[PBE] Sc4GaN5 [C2/m], ε_biax = +1% in the (100) plane: maximum distance from Ga to its first-shell neighbors = 2.247 Å, ε⊥ (normal to the (100) plane) = -0.586 %
[r²SCAN] Hf4PtZn [C2/m]: density of states within about 0.2 eV of the Fermi energy = 0.584 states/eV per atom
[PBE] rocksalt HfN: density of states within about 0.2 eV of the Fermi energy = 0.309 states/eV per atom, average electron speed at the Fermi level = 10.67 10⁵ m/s, Hill shear modulus = 162.0 GPa, VRH-averaged elastic modulus E = 404.9 GPa, elastic tensor component C11 = 587.7 GPa, elastic tensor component C12 = 111.0 GPa [lab value: shear modulus = 174 GPa (rock salt), Young's modulus = 464 GPa (NaCl type), C11 = 679 GPa (rock salt), C12 = 119 GPa (295 K, neutron scattering)]
[PET-OMat-S (machine-learned potential)] Ir3Pd [Pm-3m]: Hill shear modulus = 125.9 GPa, VRH-averaged elastic modulus E = 329.3 GPa, elastic tensor component C11 = 410.7 GPa, elastic tensor component C12 = 224.2 GPa, elastic tensor component C44 = 153.8 GPa, Poisson's ratio (Voigt–Reuss–Hill average) = 0.308
[LDA] In4GaP5 [R3m] (remark: doubtful: it includes the strain energy of another functional's geometry): E_form = -0.20 eV per atom
[PBE] KNaCo4Se4 [C2/m]: E_form = -0.43 eV per atom
[PBEsol] La2CoIn5Ga5 [I-4m2], biaxially strained by +1% in the (100) plane, cell otherwise fixed: density of states within about 0.4 eV of the Fermi energy = 0.403 states/eV per atom
[PBEsol] Be2C [Fm-3m], +3% [110] uniaxial strain, lateral dimensions fixed: mean nearest-neighbour (NN) spacing = 1.867 Å, shortest C–neighbor distance in the first coordination shell = 1.867 Å, maximum distance from C to its first-shell neighbors = 1.908 Å
[PBE] Li4MoO4 [I4/m]: E_form = -1.88 eV per atom
[Vashishta (force field)] SiO2 [I4/mmm], ε_biax = +0.5% in the (001) plane: average volume per atom = 17.5 Å^3/atom [lab value: unstrained SiO2 (P3221): volume = 12.55 Å³/atom (diffraction)]
[PBEsol] RuCo3GeSi3 [R3], ε_biax = +0.75% in the (0001) plane: net spin moment = 0.11 μB/atom
[Tersoff (force field)] SiC3 [Imm2], +3% axial strain in the [100] direction (remark: doubtful: it relaxed to a cell whose proportions differ from the given one's by over 8%): average volume per atom = 8.6 Å^3/atom
[PBE] Al2PCl [R-3m]: density of states within about 0.2 eV of the Fermi energy = 0.399 states/eV per atom
[LAK] CrTiNbN3 [P-3m1]: net spin moment = 0.38 μB/atom
[PBE] Li2SrGa2 [I4/mmm]: average volume per atom = 22.4 Å^3/atom
[HSE06] HfSTe, sheet (remark: doubtful): E_vac − E_CBM = 4.45 eV
[PBEsol] Mo2SSe3, freestanding sheet, -3% uniaxial strain along the shortest lattice vector (remark: doubtful): E_vac − E_CBM = 3.72 eV
[LDA] Sr2SnTiO6 [Pmm2], on the lattice of Ba2SnTiO6: calculated lowest direct bandgap = 3.036 eV
[PET-OMAD-S (machine-learned potential)] Cd4Zn2S3Se3 [P3m1], +0.75% biaxial strain in the (0001) plane: ΔE vs. the undeformed cell = 0.819 meV per atom, half-trace of the in-plane stress tensor (compression negative) = 0.699 GPa
[PBEsol] MoSi2-type Au2Al, -3% axial strain in the [001] direction: unit-cell edge length a = 3.376 Å, lattice parameter c = 8.501 Å, ρ = 14.43 g cm⁻³, mean nearest-neighbour (NN) spacing = 2.724 Å, shortest Al–neighbor distance in the first coordination shell = 2.746 Å, maximum distance from Al to its first-shell neighbors = 3.376 Å
[PBEsol] ZrGe3O8 [C222] (remark: doubtful): reciprocal of the direction-averaged inverse hole effective mass = 2.646 m₀
[PBE0@PBE] GaAl2PAs2 [I-4m2], ε_biax = +2% in the (001) plane: calculated lowest direct bandgap = 2.366 eV
[LAK] periclase (MgO), ε_biax = +1.5% in the (111) plane: ΔE vs. the undeformed cell = 4.693 meV per atom, half-trace of the in-plane stress tensor (compression negative) = 6.086 GPa
[PBEsol] Pb2SnTiO6 [Fm-3m], external pressure of 1.5 GPa: conduction-band effective mass = 0.28 m₀
[HSE06@PBE] HfZrGe2O8 [I-4], biaxially strained by +2% in the (001) plane, cell otherwise fixed: calculated energy gap = 5.56 eV
[PBEsol+U] TiSi3O8 [C2/m]: calculated energy gap = 2.16 eV
[PBEsol] Hf4CN3 [R-3m], +2% uniaxial strain along [0001]: density of states within about 0.2 eV of the Fermi energy = 0.271 states/eV per atom, ΔE vs. the undeformed cell = 5.355 meV per atom, uniaxial normal stress (compression negative) = 7.517 GPa
[LDA] Sn2GeSeTe2 [P-3m1] (remark: doubtful): Hill shear modulus = 37.20 GPa, VRH-averaged elastic modulus E = 91.76 GPa, elastic tensor component C11 = 105.0 GPa, elastic tensor component C12 = 23.98 GPa, elastic tensor component C13 = 43.12 GPa, elastic tensor component C33 = 85.69 GPa
[PET-OMAD-S (machine-learned potential)] SnSi6C3 [Cm]: bulk elastic modulus = 125 GPa
[PET-OMat-S (machine-learned potential)] RuCoNiSi6 [Imm2], -0.5% biaxial strain in the (001) plane: ΔE vs. the undeformed cell = 0.506 meV per atom, half-trace of the in-plane stress tensor (compression negative) = -1.152 GPa
[PBE] Mo [Fm-3m]: density of states within about 0.2 eV of the Fermi energy = 1.313 states/eV per atom, average electron speed at the Fermi level = 5.311 10⁵ m/s
[revPBE] Al2NP [R3m]: average volume per atom = 15.6 Å^3/atom